PBE predicts that ordered Hg₀.₂₅Zn₀.₇₅S (P3m1) ((0001)-plane biaxial strain: -1.5%) (remark: doubtful) has a mean electronic relative permittivity of 6.960 and a long-wavelength refractive index (mean over directions) of 2.638.
PBE gives Sc₃AlGaN₅ (Imm2) ((010)-plane biaxial strain: +1.5%) (remark: doubtful) a mean electronic relative permittivity of 9.121 and a long-wavelength refractive index (mean over directions) of 3.020.
Experimentally, CO2 (cubic) has a refractive index of 1.4 (at 589 nm, solid CO2). PBE predicts that carbon dioxide (P3₁21) has a mean electronic relative permittivity of 3.427, a long-wavelength refractive index (mean over directions) of 1.851 and a birefringence (extraordinary less ordinary index) of 0.046.
r2SCAN gives luzonite Ga3AlAs4 (P-43m) (remark: doubtful) a mean electronic relative permittivity of 10.63.
PBE+D3(BJ) predicts that AlBNAs (P6̄m2) (remark: doubtful) has a mean electronic relative permittivity of 9.671 and a long-wavelength refractive index (mean over directions) of 3.110.
When CdS0.75Se0.25 (alloy, P63mc) is measured, the refractive index is 2.32 (film, transmission). PBEsol gives ordered CdS₀.₇₅Se₀.₂₅ (P3m1) (remark: doubtful) a mean electronic relative permittivity of 7.078 and a long-wavelength refractive index (mean over directions) of 2.660.
PBEsol gives InSc₂BN₄ (Cm) (+1.5% (010) biaxial strain, out-of-plane dimension fixed) (remark: doubtful) a mean electronic relative permittivity of 8.306 and a long-wavelength refractive index (mean over directions) of 2.882.
r2SCAN+D3(BJ)-ATM predicts that NaBiZr₂O₆ (R3) ((101̄0)-plane biaxial strain: +2%) has a mean electronic relative permittivity of 4.684 and a long-wavelength refractive index (mean over directions) of 2.164.
As measured, AlN (P63mc) has an electronic permittivity of 4.6 and a refractive index of 2.19 (at 589 nm). LDA gives aluminium nitride (Fm3̄m) a mean electronic relative permittivity of 5.048, a long-wavelength refractive index (mean over directions) of 2.247 and a birefringence (extraordinary less ordinary index) of 0.000.
PBE+D3(BJ) predicts that W4S7Se (P3m1) (+1.6% biaxial strain in the (0001) plane) (remark: doubtful) has a mean electronic relative permittivity of 12.05.
PBE predicts that ordered Cd₀.₅Zn₀.₅Se (P4̄m2) (remark: doubtful) has a mean electronic relative permittivity of 8.068 and a long-wavelength refractive index (mean over directions) of 2.840.
Experimentally, unstrained CaFCl (P4/nmm) has a refractive index of 1.635 (at 589 nm, along c). AM05 gives CaFCl (F4̄3m) (at the lattice parameters of PbFCl) a mean electronic relative permittivity of 2.629, a long-wavelength refractive index (mean over directions) of 1.621 and a birefringence (extraordinary less ordinary index) of 0.000.
PBE gives Al₃SbAs₂ (P3m1) (remark: doubtful) a mean electronic relative permittivity of 10.84.
PBE predicts that thallium lead triiodide (Cmcm) (+4.5% shear, axes [001] and [100]) has a mean electronic relative permittivity of 6.190 and a long-wavelength refractive index (mean over directions) of 2.488.
Experiment gives SrTiO3 (Pm-3m) a refractive index of 2.3853 (at 640 nm). Experiment gives SrTiO3 (perovskite, Pm-3m) an electronic permittivity of 5.2. LDA gives strontium titanium trioxide (Amm2) a mean electronic relative permittivity of 6.247 and a long-wavelength refractive index (mean over directions) of 2.499.
AM05 predicts that rock salt calcium monosulfide has a mean electronic relative permittivity of 5.141, a long-wavelength refractive index (mean over directions) of 2.267 and a birefringence (extraordinary less ordinary index) of 0.000.